Simulation summary

| Formula | Symmetry | System | Theory | Remark | Electron affinity [eV] | measured |
|---|---|---|---|---|---|---|
| HfSiO4 | F-43m | (110) surface, 5.8 Å film | LDA | - | 4.70 | - |
| SnBiSbTe4 | R3m | sheet, 2 layers thick | rev-vdW-DF2 | doubtful | 4.53 | - |
| nickel tungstate | P2/c | (001) surface, 9.9 Å slab | PBE | - | 5.97 | - |
| Cd2ZnS2Se | I-4m2 | (100) surface, 4.1 Å film | PBEsol | - | 3.69 | - |
| BPC2 | P222_1 | (110) surface, 8.6 Å slab | PBEsol | - | 4.74 | - |
| GeSi3 | Imm2 | (010) surface, H-terminated 19.2 Å slab | revPBE | - | 3.76 | - |
| copper(I) oxide | Pn-3m | (111) surface, 5.0 Å slab | PBE | - | 4.44 | Cu2O (cuprite, Pn-3m): electron affinity = 3.2 eV |
| LiOH | P4/nmm | sheet, 1 layer | HSE06+D4 | - | 0.84 | - |
| Na3I2Br | P-6m2 | (11-20) surface, 8.6 Å slab | r²SCAN+D4 | - | 2.12 | - |
| BaZnF4 | Cmc21 | (110) surface, 8.0 Å film | RPBE | - | 0.66 | - |
| BaSiN2 | Cmce | (001) surface, 7.6 Å slab | HSE06@PBE | - | 1.09 | - |
| rutile hafnia | - | (001) surface, 6.4 Å slab | PBE | - | 2.10 | HfO2 (phase not stated): electron affinity = 2.7 eV |
| SnS2 | Fd-3m | (001) surface, 10.4 Å film | PBE+D3 | - | 5.01 | SnS2 (2H polytype, hexagonal layered, P-3m1): electron affinity = 4.16 eV (single crystal, (001) face, 300 K, IPES and XPS secondary electron cut-off) |
| Al2Si2O7 | C2/c | (001) surface, 8.8 Å slab | PBE | - | 1.93 | - |
| hexagonal cesium cadmium bromide | - | (10-10) surface, 13.7 Å slab | revPBE | - | 2.32 | - |
| α-HGaO2 | Pnma | (010) surface, 7.4 Å slab | HSE06@PBE | - | 3.67 | - |
| cesium calcium bromide | P6_3/mmc | (10-10) surface, 20.0 Å slab | r²SCAN+D3(BJ) | - | 1.49 | - |
| wurtzite aluminum arsenide | - | (11-20) surface, 8.0 Å slab | PBE0@PBE | - | 3.29 | AlAs (F-43m): electron affinity = 3.5 eV (approximate value) |
| LaZnSbO | P4/nmm | (100) surface, 8.4 Å film | HSEsol | - | 2.19 | - |
| PtS2 | Pnnm | (001) surface, 3.7 Å film | revPBE | - | 3.94 | - |
| Al5P4As | Imm2 | (100) surface, 5.8 Å slab | r2SCAN | - | 5.05 | - |
| Hf2SnS6 | - | sheet | PBE | - | 5.47 | - |
| ZrGeTe4 | Cmc2_1 | (110) surface, 3.8 Å slab | HSE06@PBE | - | 3.45 | - |
| CdSn2O3 | C2/m | (100) surface, 4.6 Å slab | r2SCAN | - | 3.31 | - |